Computed values

With DFT (r2SCAN), we obtain for Hf3Zr5Si8O32 [P2] a volume per atom of 11 A^3/atom.
Calculations on CoRe2O8 [P-3m1] with r²SCAN+U yield a volume per atom of 16 A^3/atom.
Calculations on cupric bromide (CuBr₂) [C2/m] with rev-vdW-DF2 yield a volume per atom of 25 A^3/atom. Experimentally, it has a volume of 25.58 Å³/atom (293 K, diffraction).
Calculations on actinium thorium tin selenide (Ac₂ThSnSe₃) [Cc] with r²SCAN+rVV10 yield a volume per atom of 29 A^3/atom.